Task: estimate the TPSS result for Mn2FeCSi (space group P4/mmm).
Answer: magnetic moment 0.46 μB per atom

Task: estimate the PBE+U result for Eu4OI6 (space group P63mc).
Answer: magnetic moment 2.54 μB per atom

Q: What does PBEsol give for BiAgEu (space group P63/mmc) (+1% biaxial strain parallel to (0001))?
A: The magnetic moment is 2.32 μB per atom.

Q: What does LDA give for Bi2MnTe4 (space group R-3m) (+3% uniaxial deformation along [11-20]) (remark: not the ground state)?
A: The magnetic moment is 0.71 μB per atom.

Q: What does vdW-DF-cx give for V3Mn3Ga2N2 (space group P-4m2) (-1.5% biaxial strain in the (110) plane)?
A: The magnetic moment is 0.37 μB per atom.

Task: estimate the r2SCAN result for L12 Fe3Pd (space group Pm-3m) (at 3 GPa).
Answer: magnetic moment 2.37 μB per atom

Q: What does LDA give for NiCoSi (space group F-43m) (remark: doubtful)?
A: The magnetic moment is 0.32 μB per atom.

Q: What does WC give for Co2WMoTa4 (space group P4/mmm)?
A: The magnetic moment is 0.25 μB per atom.

Task: estimate the rev-vdW-DF2 result for CrBiS2Br2 (space group Pmm2) (+2.4% uniaxial deformation along [010]).
Answer: magnetic moment 0.50 μB per atom

Task: estimate the PBE result for GaRuFe2 (space group Fm-3m).
Answer: magnetic moment 1.31 μB per atom

Q: What does r2SCAN give for CoTi (space group Pm-3m) (at a pressure of 12 GPa) (remark: doubtful)?
A: The magnetic moment is 0.45 μB per atom.

Task: estimate the PBE result for B20 manganese monosilicide.
Answer: magnetic moment 0.44 μB per atom
Experimentally, it has a saturation moment per atom of 0.2 μB (magnetization measurement).

Task: estimate the r2SCAN result for Fe3Si (space group Pm-3m).
Answer: magnetic moment 1.78 μB per atom
In the lab, Fe3Si (Fm-3m) shows a saturation moment per atom of 1.2 μB (saturation magnetization).

Q: What does WC give for CoPd4PtSi3 (space group Pm)?
A: The magnetic moment is 0.09 μB per atom.

Q: What does LDA give for TiMnLa2O6 (space group Fm-3m)?
A: The magnetic moment is 0.10 μB per atom.

Task: estimate the PBE result for Ga16Mn3Sc4 (space group P4/mmm).
Answer: magnetic moment 0.25 μB per atom

Task: estimate the r2SCAN result for CrCdSr3O6 (space group R-3c).
Answer: magnetic moment 0.00 μB per atom

Q: What does PBEsol give for RuScBa2O6 (space group Fm-3m)?
A: The magnetic moment is 0.28 μB per atom.

Task: estimate the WC result for fcc cobalt.
Answer: magnetic moment 1.60 μB per atom
When Co (Fm-3m) is measured, the saturation moment per atom is 1.7 μB (fcc, bulk phase value).

Q: What does TPSS give for CoRu3 (space group Immm)?
A: The magnetic moment is 0.31 μB per atom.

Q: What does vdW-DF2 give for ZrVSe4 (space group P-6m2)?
A: The magnetic moment is 0.17 μB per atom.

Task: estimate the PBEsol result for MnZn3 (space group Pm-3m) (remark: not the ground state).
Answer: magnetic moment 0.58 μB per atom

Task: estimate the r2SCAN result for Mn3LaB4O12 (space group R32).
Answer: magnetic moment 0.60 μB per atom

Task: estimate the WC result for cubic double perovskite Pb2CoTeO6 (remark: not the ground state).
Answer: magnetic moment 0.30 μB per atom

Q: What does LDA give for RuMnLaSi2 (space group I-4m2) (-1.5% uniaxial deformation along [100])?
A: The magnetic moment is 0.48 μB per atom.

Task: estimate the optB88-vdW result for Co2Cu3 (space group R-3m).
Answer: magnetic moment 0.61 μB per atom

Q: What does r2SCAN give for FeLi5F8 (space group Cmmm)?
A: The magnetic moment is 0.36 μB per atom.

Q: What does PBE give for Pb2Ni2Fe (space group Pnma)?
A: The magnetic moment is 0.56 μB per atom.

Task: estimate the PBE+U result for Gd3RuRh4 (space group Cmcm).
Answer: magnetic moment 2.55 μB per atom

Task: estimate the r2SCAN result for WCo3Cu3O8 (space group R-3m).
Answer: magnetic moment 0.53 μB per atom

Q: What does optB88-vdW give for Co3Ru (space group R-3m) (-3% biaxial strain parallel to (0001))?
A: The magnetic moment is 0.94 μB per atom.

Task: estimate the PBE result for CoSrSO2 (space group P4/mmm).
Answer: magnetic moment 0.54 μB per atom